First-principles data

Formula; Symmetry; System; Theory; Remark; Result; lab value
NiAs-type barium oxide; -; (11-20) plane strained biaxially by -2.4%; DFT-LDA; -; "median energy of the optical transitions 7.232 eV; energy relative to the unstrained cell 9.964 meV/atom; mean in-plane stress, positive in tension -3.365 GPa"; -
Ni2CoPb; F-43m; on the lattice of Ni2CoSn; GGA-PBEsol; -; mean Fermi velocity 2.153 10⁵ m/s; -
C9H8ClNO3; #2; external pressure of 6 GPa; HSE06+D3; -; calculated smallest direct gap 3.990 eV; -
Sn3In2Ag3; #166; -; MACE-MPA-0 (machine-learned potential); without LO-TO splitting; top optical phonon 149 cm-1; -
zincblende beryllium telluride; -; -; GGA-PBEsol; -; mean electron mass 0.34 m_e; -
platinum disulfide; #14; -; vdW-DF3-opt2; -; volume 19.3 Å³/atom; PtS2 (P-3m1): volume = 18.26 Å³/atom (diffraction)
Ag3ZrS4; #215; -; PET-OMat-S (machine-learned potential); -; energy of formation -0.54 eV/atom; -
In2AuIr11Sc2; #139; using the Sc2Pt11AuIn2 cell parameters; GGA-PBEsol; -; "mean distance to the nearest neighbour 2.797 Å; mean distance from the Ir site to its 12 nearest neighbours 2.816 Å"; -
Hg2ZrSb; #119; -; PET-OMAD-S (machine-learned potential); -; lowest optical phonon at the zone centre (negative if imaginary) 51.49 cm⁻¹; -
VAlMg2O6; #146; -; TM; -; volume 9.6 Å³/atom; -
ZrIn2I6; #148; -; HLE17; -; calculated band gap 1.48 eV; -
β-HgS; F-43m; -3.6% uniaxial strain along [111]; r2SCAN-L; -; calculated band gap 0.00 eV; HgS (F-43m): optical gap = 0.54 eV (film, absorption edge from transmission and reflection)